PtLaAsO (P4/nmm, no. 129)
functional: MACE-MPA-0 (machine-learned potential)
energy of formation: -1.9 eV/atom

IrAl (P3m1)
functional: rSCAN
energy of formation: -0.4 eV/atom
observed: IrAl (Pm-3m): formation enthalpy -185 kJ/mol, or -0.961 eV per atom (give or take 0.018, by direct synthesis calorimetry)

intermetallic InZn (Fd-3m, no. 227)
functional: TPSS
energy of formation: 0.2 eV/atom

Sn2CdZnP3As (P1, no. 1)
functional: r2SCAN+rVV10
energy of formation: -0.2 eV/atom

calcium copper gallium silicide CaCuGa2Si (Imm2, no. 44)
functional: PBEsol
energy of formation: -0.4 eV/atom

BaCdPt2Al (I-4m2)
functional: r2SCAN
energy of formation: -0.7 eV/atom

Cd2GeSiP4 (I-4, no. 82)
functional: LDA
remark: doubtful: it includes the strain energy of another functional's geometry
energy of formation: -0.1 eV/atom

Al2CaSi2O8 (P-3, no. 147)
functional: PBEsol
energy of formation: -3.1 eV/atom
observed: Al2CaSi2O8 (P-1): formation enthalpy -4227.9 kJ/mol (298 K)

La2CSe (P6_3/mmc, no. 194)
functional: PET-OMAD-S (machine-learned potential)
energy of formation: -0.9 eV/atom

intermetallic HfPtCuIn (F-43m, no. 216)
functional: r2SCAN
energy of formation: -0.6 eV/atom

beryllium zinc telluride BeZn2Te3 (Cmc2_1, no. 36)
functional: PET-OMat-S+D3(BJ) (machine-learned potential)
energy of formation: -0.4 eV/atom

La3Y2LuSb3Bi3 (Cm, no. 8)
functional: PET-OMAD-S (machine-learned potential)
energy of formation: -1.0 eV/atom